Calculated properties

Task: estimate the DFT (r2SCAN) result for the Mg-In-Sn compound Mg3InSn2 in C2/c.
Answer: mean atomic volume 24.2 Å3/atom

Q: What does DFT (r2SCAN) give for BaIrO2 in Cmcm?
A: The mean atomic volume is 17.3 Å3/atom.

Task: estimate the r2SCAN+U result for CuMg4O5 (copper magnesium oxide) in I4/mmm.
Answer: mean atomic volume 9.3 Å3/atom

Q: What does r2SCAN+U give for Ba2Co(PO4)2 in P21/c?
A: The mean atomic volume is 14.7 Å3/atom.
Experimentally, Ba2Co(PO4)2 (P21/c) has a volume of 14.55 Å³/atom (diffraction).

Q: What does r2SCAN+U give for V2O2F3 in Cc?
A: The mean atomic volume is 11.6 Å3/atom.

Task: estimate the r2SCAN+U result for Tl2CoF6 in C2/m.
Answer: mean atomic volume 13.9 Å3/atom

Q: What does r2SCAN+rVV10 give for CI2N2Sr2 in C2/m?
A: The mean atomic volume is 27.4 Å3/atom.

Task: estimate the DFT (r2SCAN) result for the Ca-Sc-Au-Ga compound CaScAu2Ga2 in P-3m1.
Answer: mean atomic volume 20.2 Å3/atom

Q: What does r2SCAN+U give for MgInNpBr6 (magnesium indium neptunium bromide) in P-31c?
A: The mean atomic volume is 36.0 Å3/atom.

Task: estimate the r2SCAN+rVV10 result for C12H11Br2CuN3 in P21.
Answer: mean atomic volume 10.9 Å3/atom

Q: What does r2SCAN+rVV10 give for C5H4O3 in P212121?
A: The mean atomic volume is 9.7 Å3/atom.
Experiment gives it a volume of 10.24 Å³/atom (100 K, diffraction).

Q: What does DFT (r2SCAN) give for Hf3Pd2N in Cmmm?
A: The mean atomic volume is 16.1 Å3/atom.

Task: estimate the r2SCAN+rVV10 result for C27H34N6RuSi3 in R3.
Answer: mean atomic volume 10.1 Å3/atom

Q: What does r2SCAN+U give for Ca3CoNb2O9 (calcium cobalt niobium oxide) in P21/c?
A: The mean atomic volume is 12.0 Å3/atom.

Q: What does r2SCAN+rVV10 give for Tl2MnCrS4 (thallium manganese chromium sulfide) in Fddd?
A: The mean atomic volume is 24.8 Å3/atom.

Task: estimate the r2SCAN+rVV10 result for Ba5OSb3 in I4/mcm.
Answer: mean atomic volume 36.8 Å3/atom

Q: What does DFT (r2SCAN) give for the La-Mg-Sn compound La3Mg7Sn4 in C2/m?
A: The mean atomic volume is 26.3 Å3/atom.

Task: estimate the DFT (r2SCAN) result for the Sc-Ru-Rh compound Sc4RuRh2 in R-3m.
Answer: mean atomic volume 18.6 Å3/atom

Q: What does DFT (r2SCAN) give for Pd4Cu3 in R-3m?
A: The mean atomic volume is 13.7 Å3/atom.

Task: estimate the DFT (r2SCAN) result for KO10P3Th in P212121.
Answer: mean atomic volume 14.1 Å3/atom

Q: What does DFT (r2SCAN) give for Al2CoIr2PdTi2 in P-4m2?
A: The mean atomic volume is 14.0 Å3/atom.

Task: estimate the DFT (r2SCAN) result for Ca2Mg3Ir2Ga in Cm.
Answer: mean atomic volume 21.3 Å3/atom

Q: What does DFT (r2SCAN) give for Mn3Rh2Pt in P-3m1?
A: The mean atomic volume is 14.3 Å3/atom.

Q: What does DFT (r2SCAN) give for barium platinate in C2/m?
A: The mean atomic volume is 14.6 Å3/atom.

Q: What does DFT (r2SCAN) give for CaMg30SnO32 (calcium magnesium tin oxide) in P4/mmm?
A: The mean atomic volume is 9.7 Å3/atom.

Q: What does DFT (r2SCAN) give for the Y-Co-Ni compound Y3Co2Ni in P4/mmm?
A: The mean atomic volume is 19.3 Å3/atom.

Q: What does r2SCAN+rVV10 give for C11H16BrN in P21?
A: The mean atomic volume is 9.3 Å3/atom.

Task: estimate the DFT (r2SCAN) result for the Mn-Rh-Ga compound Mn3Rh4Ga in I4/mmm.
Answer: mean atomic volume 13.8 Å3/atom

Task: estimate the r2SCAN+U+rVV10 result for Br8Fe2Po in C2/m.
Answer: mean atomic volume 31.8 Å3/atom

Task: estimate the DFT (r2SCAN) result for filled skutterudite CaFe4P12.
Answer: mean atomic volume 13.9 Å3/atom

Q: What does r2SCAN+rVV10 give for KBaAs in P63/mmc?
A: The mean atomic volume is 32.8 Å3/atom.

Task: estimate the DFT (r2SCAN) result for the La-Sn compound La5Sn3 in P63/mcm.
Answer: mean atomic volume 34.8 Å3/atom